When Pb3GeS4 in P213 is calculated with r2SCAN+rVV10, the theoretical band gap is 1.52 eV. When Cs2MnSnCl6 in P4/mbm is calculated with HSE06, the theoretical band gap is 2.52 eV. We ran r2SCAN+rVV10 on monoclinic CuF2 in P21/c and found that its theoretical band gap is 1.32 eV. When CsRbO2 in C2/c is calculated with r2SCAN, the theoretical band gap is 2.34 eV. We ran HSE06 on PbCu2O2 in C2/c and found that its theoretical band gap is 1.59 eV. As measured, it has a band gap of 1.7 eV (powder, optical measurement). We ran r2SCAN on Y2MgGa2 in P4/mbm and found that its theoretical band gap is 0.00 eV. When RbTe in Pbam is calculated with r2SCAN, the theoretical band gap is 1.16 eV. When YAs2O4Cl in Amm2 is calculated with G0W0 with spin-orbit coupling, the theoretical band gap is 4.36 eV. We ran HSE06 on Rb2Zn3Te4 in C222 and found that its theoretical band gap is 2.25 eV. We ran HSE06 on CsCd4As3 in P4/mmm and found that its theoretical band gap is 0.84 eV. We ran r2SCAN on ScAl(BO3)2 in R-3 and found that its theoretical band gap is 4.97 eV. We ran G0W0 with spin-orbit coupling on Bi4Ti2SnO12 in R3 and found that its theoretical band gap is 4.13 eV.